Simulation summary

crystal  symmetry  case  theory  remark  valence band maximum below the vacuum level [eV]  expt.
alumina (Al<sub>2</sub>O<sub>3</sub>)  -  (100)-oriented film, thickness ≈ 12 Å  DFT (PBE)  -  6.93  -
w-aluminum nitride(11-20) slab  -  film 6.3 angstroms in thickness  DFT (PBEsol)  -  5.89  AlN (P63mc): ionisation energy = 9.5 eV (air-exposed epitaxial film, unchanged after sputter and anneal, synchrotron ARUPS)
Mo1 Se1 Te1  -  2D sheet  DFT (PBE)  doubtful  5.47  -
La1 O1 Sb1 Zn1  -  (100)-oriented film, thickness ≈ 8 Å, indices referred to the ordered cell, Bi substituted for the outermost Sb  r2SCAN+D3(BJ)  -  2.88  -
sphalerite-type cadmium selenide(110) slab  -  film 12.9 angstroms in thickness  DFT (r2SCAN)  -  5.96  CdSe (phase not stated): ionisation energy = 6.62 eV (single crystal, (110) face, 1x1 surface)
Sc3In2N5  Immm  (010) surface, 9.1 Å film  RPBE  -  3.85  -
As1 In6 P5(010) slab  Cm  film 6.3 angstroms in thickness  DFT (PBE)  -  5.20  -
rock-salt PbTe  Fm-3m  (001) surface, 16.4 Å film  PBE+SOC  -  4.52  PbTe (Fm-3m): ionisation energy = 5 eV (photoemission threshold)
chalcopyrite CuInS2  I-42d  (110) surface, 7.9 Å film  DFT (PBEsol)  -  5.00  CuInS2 (I-42d): ionisation energy = 5.05 eV
Ca2NF  R-3m  (11-20) surface, 7.1 Å film  HSE06@PBE  -  3.59  -
Cd2ZnS2Se  Imm2  (100) surface, 4.1 Å film  HSE06@PBE  -  6.55  -
Mg3NP  Pnma  (100) surface, 8.9 Å film  DFT (PBE)  -  3.38  -
Ge3 H1  -  2D sheet, Cl substituted for the outermost H atoms  revPBE  -  5.77  -
AgHF2  R-3m  (10-10) surface, 7.8 Å film  DFT (PBE)  -  6.11  -
ordered GeS<sub>0.5</sub>Te<sub>0.5</sub>(010) slab  Cm  film 6.0 angstroms in thickness  HSE06@PBE  -  5.29  -
In2TeSe  R3m  sheet, 3 layers  PBE+D3(BJ)  doubtful  4.83  -
InGaNAs  R3m  (11-20) surface, 5.6 Å film  DFT (r2SCAN)  -  4.90  -
Hg1 Mg2 Se1 Te2(100) slab  Imm2  film 6.7 angstroms in thickness  PBEsol+D3  -  5.38  -
rhombohedral germanium telluride(11-20) slab  -  film 10.6 angstroms in thickness  PBE0@PBE  -  5.44  -
Ga3PSb2  Imm2  (100) surface, 4.2 Å film  DFT-LDA  -  5.14  -
WMoSe4  Pmmn  sheet, 2 layers  PBE+D3(BJ)  -  5.00  -
O3-LiMoO<sub>2</sub>(11-20) slab  -  film 5.5 angstroms in thickness  DFT-LDA  -  3.36  -
3R-WS2  R3m  sheet, 4 layers  DFT (PBE)  doubtful  4.80  WS2 (R3m): ionisation energy = 5.74 eV (film, 1 layer)
As1 Br1 Zn2(11-20) slab  R3m  film 10.1 angstroms in thickness  WC  -  4.97  -